When neutral F in an interstitial position in TiHfO4 (space group P-421m, tetragonal) (24-atom supercell, elemental reference states) is calculated with DFT (PBE), the E_f is -0.03 eV.

We ran DFT (PBEsol) on a sheet of Y2Te2Se and found that its electron affinity χ is 4.96 eV.

When the (11-20) surface plane of ZnCdO2 (space group P3m1, trigonal) (5.1 Å thick film) is calculated with r2SCAN meta-GGA, the electron affinity χ is 4.47 eV.

When Hf3TaC4 (space group P4/mmm) is calculated with DFT (PBEsol), the a is 3.227 angstrom and the unit cell dimension c is 9.106 angstrom.

When a neutral Si vacancy (site 10 of 13) in Ge3Si13 (space group Pm) (32-atom cell) is calculated with DFT (PBE), the avg. 1NN radial relaxation around the defect (+ outward, − inward) is -0.071 angstrom and the largest host-atom relaxation distance is 0.412 angstrom.

When the (100) surface plane of Zn4MgO5 (space group C2/m, monoclinic) (8.7 Å thick film) is calculated with DFT-LDA (remark: doubtful: it includes the strain energy of another functional's geometry), the E_surf is 2.70 J/m².

We ran DFT-LDA on the (110) surface of VCoSi (space group F-43m) (5.7 Å film) and found that its workfunction is 4.72 eV.

When the (010) surface plane of AlInN2 (space group Pmc21, orthorhombic) (17.4 Å thick film) is calculated with CHGNet 0.3.0 (machine-learned potential), the E_surf is 0.82 J/m².

We ran PET-OMat-S (machine-learned potential) on Zr substituting for Ta (6-fold site) in Ti3Ta3Al2C4 (space group P-3m1) (1 in 12) and found that its ΔE_sub is -0.03 eV.

When MnCrTe2 (space group P-3m1, trigonal) is calculated with PET-OMat-S (machine-learned potential), the cell volume per atom is 23.2 Å3/atom.

When the (0001) surface plane of SnCu3 (space group P63/mmc, hexagonal) (6.4 Å thick film) is calculated with DFT (PBEsol), the E_surf is 1.15 J/m².

We ran DFT (PBEsol) on a neutral Ti vacancy (site 2 of 2) in ZrTiN2 (space group C2/m) (24-atom cell) and found that its density of states N(E) averaged over approximately EF ± 0.4 eV is 0.334 states/eV per atom.

When Au substituting for Cu in MgCuAl2 (space group Cmcm) (1 in 8) is calculated with DFT (PBEsol), the ΔE_sub is -0.79 eV.

We ran HSE06@PBE on CdBaAs2O7 (space group P-1, triclinic) and found that its calculated band gap is 4.38 eV.

We ran SevenNet-0 (machine-learned potential) on Cr5W2 (space group C2/m, monoclinic) and found that its lowest zone-center optical phonon frequency (negative if imaginary) is 50.62 1/cm.

We ran vdW-DF on L12 Sn3La (remark: doubtful: it includes the strain energy of another functional's geometry) and found that its heat of formation is -0.42 eV per atom. As measured, it has a formation enthalpy of -253.6 kJ/mol.

We ran DFT (PBEsol) on GaIn3P2As2 (space group Pm, monoclinic) and found that its a is 7.195 angstrom, its b is 4.149 angstrom and its unit cell dimension c is 7.219 angstrom.

When the (001) surface plane of fcc Co (8.7 Å thick film) is calculated with DFT (PBEsol), the E_surf is 2.96 J/m². Experimentally, Co (Fm-3m) has a mean surface energy of 2.282 J/m² (high temperature, near melting point).

We ran DFT (PBEsol) on a neutral S vacancy in ZnCuS2 (space group P-4m2, tetragonal) (supercell of 32 atoms) and found that its density of states N(E) averaged over approximately EF ± 0.4 eV is 0.487 states/eV per atom.

When NbTaN2 (space group C2, monoclinic) is calculated with DFT (PBE), the mass per unit volume is 11.45 g/cc, the mean nearest-neighbour distance is 2.219 angstrom, the a is 4.121 angstrom, the b is 10.31 angstrom, the unit cell dimension c is 6.516 angstrom and the lattice parameter β (conventional cell) is 108.4 °.

When the (110) surface plane of SnSiC2 (space group I-42d, tetragonal) (6.7 Å thick film) is calculated with rev-vdW-DF2, the calculated band gap is 0.48 eV.

We ran DFT-LDA on TiZr4N5 (space group R-3m, rhombohedral) and found that its density of states N(E) averaged over approximately EF ± 0.4 eV is 0.355 states/eV per atom.

When a sheet of 2H-TaS2 (2L) is calculated with PBE+D3(BJ), the workfunction is 5.94 eV. In the lab, TaS2 (P63/mmc) shows a work function of 5.6 eV.

We ran PET-MAD-S 1.6 (machine-learned potential) on CuInSe2 (space group P-4m2) and found that its Voigt–Reuss–Hill shear modulus is 21.22 GPa, its polycrystalline Young's modulus (Hill) is 56.83 GPa, its C11 is 96.53 GPa, its C12 is 30.88 GPa, its C13 is 50.15 GPa and its C33 is 73.98 GPa. Measurements on CuInSe2 (I-42d) find a shear modulus of 21.81 GPa (polycrystal, 295 K, from pulse-echo speeds of sound) and a Young's modulus of 58.94 GPa (polycrystal, 295 K, from pulse-echo speeds of sound).

When a neutral Ga vacancy in D019 GaTi3 (space group P63/mmc, hexagonal) (supercell of 24 atoms, under titanium-rich conditions) is calculated with r2SCAN+D3(BJ), the E_f is 3.00 eV.

We ran r2SCAN meta-GGA on neutral Ag on the Li site (next to 4 Al and 4 Li) in AlAgLi2 (space group F-43m, cubic) (32-atom supercell, elemental reference states) (remark: doubtful) and found that its E_f is 0.07 eV.

When Ga2NP (space group P3m1, trigonal) is calculated with DFT (PBE), the a is 3.554 angstrom and the unit cell dimension c is 5.900 angstrom.

We ran DFT (PBE) on the (001) surface plane of pyrite-type IrTe2 (13.1 Å thick film) and found that its E_surf is 0.37 J/m².

We ran PBE+D3(BJ) on a sheet of WSeTe (space group P-3m1) (2 layers) and found that its cleaving energy is 0.68 J/m².

When a sheet of Janus SnSSe (space group P3m1, trigonal) (2L) is calculated with r2SCAN+rVV10, the cleaving energy is 0.28 J/m².

We ran SevenNet-l3i5 (machine-learned potential) on the (101) surface plane of Cu2Ca3O4Cl2 (space group I4/mmm, tetragonal) (7.6 Å thick film) and found that its E_surf is 0.71 J/m².

We ran PET-OMat-S (machine-learned potential) on Si2GeC (space group P-4m2, tetragonal) and found that its Voigt–Reuss–Hill shear modulus is 52.37 GPa, its polycrystalline Young's modulus (Hill) is 136.1 GPa, its Poisson's ratio (Voigt–Reuss–Hill average) is 0.300, its longitudinal wave velocity of the polycrystalline aggregate is 6.931 km/s, its transverse wave speed cT in a polycrystalline solid is 3.708 km/s and its Debye temperature from elastic constants is 496.1 K.